HfPt3Se6Te2 (space group P3m1) by rev-vdW-DF2 -> computed band gap 0.00 eV
Ta4Mn intermetallic (space group I4/m) by HISS -> density of states within about 0.2 eV of the Fermi level 0.479 states/eV per atom
MgV2O2F8 (space group C2/m) by rev-vdW-DF2 -> volume 14.2 Å³/atom
Li6TeO6 (space group R-3) by PBEsol (remark: without LO-TO splitting) -> top optical phonon 680 cm-1
ZnInGaSe2Te2 (space group C2) by HSE03 (remark: doubtful) -> mean electron mass 0.22 m_e
SnPbSeTe (space group R3m) by r2SCAN+rVV10 -> energy of formation -0.47 eV/atom
Pt3Co3Al2 (space group Pmmm) by PET-OMat-S (machine-learned potential) (remark: without LO-TO splitting) -> top optical phonon 328 cm-1
titanium cobalt palladium germanide (Ti3CoPd2Ge3) (space group Amm2) by PBEsol -> density of states within about 0.2 eV of the Fermi level 0.821 states/eV per atom
C6H14CuN4O12 (space group P-1) by r2SCAN -> net moment 0.03 μB/atom
Ag2CoAu9 (space group C2/m) by PBEsol -> density 17.20 g/cm³, mean distance to the nearest neighbour 2.812 Å, lattice constant a 13.93 Å, lattice constant b 5.738 Å, lattice constant c 4.943 Å, β of the conventional cell 90.06 °
CdPb4Se5 (space group I4/mmm), +2% biaxial strain in the (110) plane, other dimensions held by HSE06 -> mean distance to the nearest neighbour 2.866 Å, shortest distance from Se to its first shell of neighbours 2.747 Å, longest distance from Se to its first shell of neighbours 3.480 Å
Pd8SbP2 (space group C2/m), +1.5% biaxial strain in the (100) plane by PET-MAD-S 1.6 (machine-learned potential) -> volume 15.6 Å³/atom
L10 FePt by PBEsol -> net moment 1.60 μB/atom; vs experimental value: net moment 1.7 μB/atom
Mo2Ta2S5Te3 (space group P3m1) by HISS -> largest spin moment on one atom 0.509 μB
copper silicide (CuSi) (space group F-43m) by PBEsol -> density of states within about 0.2 eV of the Fermi level 0.603 states/eV per atom, mean Fermi velocity 8.999 10⁵ m/s, energy relative to the Immm structure 650.5 meV/atom
barium silver bismuth sulfide (BaAgBiS3) (space group P21/m) by HSE06 -> computed smallest direct gap 1.976 eV
indium gallium phosphide (InGaP2) (space group P3m1), (0001) biaxial strain, ε = +0.75% by AM05 -> mean electron mass 0.09 m_e; vs experimental value: InGaP2 (alloy, F-43m): electron mass 0.092 m_e (film, optically detected cyclotron resonance)
CsScH2P2O8 (space group P21/c), ε_[100] = +4.5%, uniaxial by r2SCAN+D3(BJ) -> static permittivity 8.2
palladium tantalum fluoride (PdTaF6) (space group Fm-3m) by PET-MAD-S 1.6 (machine-learned potential) -> energy of formation -2.69 eV/atom
URuGa5 intermetallic (space group P4/mmm) by LDA -> density of states within about 0.4 eV of the Fermi level 0.889 states/eV per atom, largest spin moment on one atom 1.441 μB
lanthanum zirconium oxide (La2Zr2O7) (space group Fd-3m), +2% biaxial strain parallel to (001), zero out-of-plane strain by HISS (remark: doubtful) -> hole mass (harmonic mean over directions) 0.828 m_e
Ag2HgGeSe4 (space group Pmn21) by SevenNet-0 (machine-learned potential) -> shear modulus (Hill average) 8.38 GPa, Young's modulus (Hill average) 23.56 GPa, Poisson's ratio (Hill average) 0.406, longitudinal speed of sound in a polycrystal 2.959 km/s, transverse speed of sound in a polycrystal 1.178 km/s, elastic Debye temperature 131.4 K
NiCuAl intermetallic (space group Imma), pressurized to 4.5 GPa by LDA -> volume 11.6 Å³/atom
CoPtCu5 intermetallic (space group R3m), +2.4% biaxial strain parallel to (0001), zero out-of-plane strain by r2SCAN (remark: doubtful) -> energy relative to the unstrained cell 18.58 meV/atom